DFT results

Formula & Space group & System & Theory & Remark & Result & observed \\
\hline
ordered AlAs0.5Sb0.5 & No. 160 & (0001) biaxial strain, ε = -0.75% & LDA & without LO-TO splitting & ω_max(Γ) 364 1/cm & - \\
RbLaSn2O6 & P4/mmm & - & PBEsol+D3 & - & effective mass of electrons 0.20 m_0 & - \\
ordered Ba0.5Ca0.5CdSi & No. 25 & - & PBEsol & - & density of states within about 0.2 eV of the Fermi energy 0.418 states/eV per atom & - \\
Lu2S4Zn & - & isolated sheet & PBE & - & mean nearest-neighbour distance 2.466 Å; separation of the outermost nuclei along the surface normal 9.921 Å; unit cell dimension a 3.988 Å; average distance from the Lu site to its first coordination shell 2.642 Å & - \\
ordered W0.5Mo0.5SeTe & No. 156 & (0001) biaxial strain, ε = +1% & optB88-vdW & - & elastic strain energy 2.577 meV atom⁻¹; mean biaxial stress (tension positive) 1.662 GPa & - \\
Hf2CN & C2/m & R-3m order & revTPSS & doubtful: it includes the strain energy of another functional's geometry & relative energy vs. C2/m ordering -6.821 meV atom⁻¹ & - \\
CdNaO2 & No. 123 & - & PBEsol & - & elastic constant C13 48.23 GPa; elastic constant C33 218.4 GPa; elastic constant C44 39.01 GPa; Poisson's ratio (Hill) 0.316; polycrystalline longitudinal elastic wave velocity vl 5.259 km s⁻¹; transverse sound velocity vt of the polycrystalline aggregate 2.727 km s⁻¹ & - \\
O4SiZr & No. 3 & - & AM05 & doubtful & hole effective mass mh* harmonically averaged over directions 2.232 m_0 & - \\
ordered Ba0.5Sr0.5TiO3 & No. 225 & (110) biaxial strain, ε = +2.4% & PBE+U & - & average volume per atom 13.5 Å³ per atom & - \\
ordered HfMo0.5W0.5Fe4 & No. 156 & - & PBEsol & doubtful & theoretical Eg 0.00 eV & - \\
La5Sn3 & No. 193 & - & r2SCAN & - & average volume per atom 34.7 Å³ per atom & - \\
ordered Sn1.5Ge0.5C & No. 186 & (0001) biaxial strain, ε = -0.75% & r2SCAN & - & lattice strain perpendicular to the (0001) planes 0.337 % & - \\
In5Sn & No. 155 & (0001) biaxial strain, ε = +2% & PBEsol & - & lattice strain perpendicular to the (0001) planes -2.425 % & - \\
CaF2 & No. 136 & - & HSE06@PBE & - & theoretical Eg (direct) 8.924 eV & CaF2 (Fm-3m): smallest direct gap = 12.1 eV (far-UV reflectance) \\
LiMnO4P & No. 148 & - & SCAN & not the ground state & maximum local spin moment 4.544 μB & LiMnO4P (Pnma): ordered moment = 4.29 μB (for Mn) \\
Co2PCl & R3m & at 4 GPa & rev-vdW-DF2 & - & theoretical Eg 0.00 eV & - \\
SnZnO2 & P3m1 & - & PBE & - & average volume per atom 16.5 Å³ per atom & - \\
Bi2Te3 & - & isolated sheet & PBEsol & - & conduction band minimum below the vacuum level 4.44 eV & - \\
Si4TaTi & No. 11 & - & r2SCAN & - & average volume per atom 14.5 Å³ per atom & - \\
F3PbRb & No. 221 & pressurized to 2 GPa & HSE06@PBE & - & theoretical Eg (direct) 3.327 eV & - \\
Pd2ScSn2Ta & No. 160 & - & r2SCAN & - & theoretical Eg 0.56 eV & - \\
BiSb & No. 11 & uniaxially strained by -1% along [001] & PBE & - & uniaxial normal stress (compression negative) -0.681 GPa & - \\
ordered In0.75Al0.25P0.5As0.5 & No. 160 & lattice fixed to that of Ga3AlP2As2 & PBE & - & mean nearest-neighbour distance 2.404 Å; In-site bond length averaged over the 4 nearest neighbours 2.458 Å & - \\
Cu2Li & No. 164 & - & PET-OMat-S (machine-learned potential) & - & average volume per atom 12.2 Å³ per atom & - \\
Al2GaP3 & No. 9 & (010) biaxial strain, ε = +3.6% & PBE & - & average volume per atom 22.0 Å³ per atom & - \\
CsSSeTi & No. 25 & - & PBE & - & density of states within about 0.2 eV of the Fermi energy 0.616 states/eV per atom; average Fermi velocity 1.155 10⁵ m/s; spin polarization near EF 99.81 %; maximum local spin moment 0.992 μB & - \\
C2TaW3 & No. 194 & - & PBE & - & density of states within about 0.4 eV of the Fermi energy 0.657 states/eV per atom & - \\
HfO6Sr2Ta & No. 123 & shear strain of +2.25% between the [001] and [110] directions & PET-OMat-S (machine-learned potential) & - & elastic strain energy 1.233 meV atom⁻¹; shear stress component 1.277 GPa & - \\
VMoI6 & P-31m & - & rVV10 & - & mass per unit volume 5.394 g cm⁻³; mean nearest-neighbour distance 2.790 Å; unit cell dimension a 7.064 Å; cell length c 6.470 Å; I-site bond length averaged over the 2 nearest neighbours 2.796 Å & - \\
ordered Mg0.25Zn0.75O & No. 121 & +1.5% (100) biaxial strain, out-of-plane dimension fixed & PBE & - & elastic strain energy 4.098 meV atom⁻¹; mean biaxial stress (tension positive) 3.721 GPa & - \\
rock-salt SiC & Fm-3m & - & PBE+D3 & - & density of states within about 0.2 eV of the Fermi energy 0.134 states/eV per atom; ΔE relative to P63mc 704.3 meV atom⁻¹ & - \\
ordered AlP0.5As0.5 & No. 115 & - & PBE & - & lowest zone-center optical phonon frequency (negative if imaginary) 120.7 1/cm; ε∞ (isotropic average) 8.833 & - \\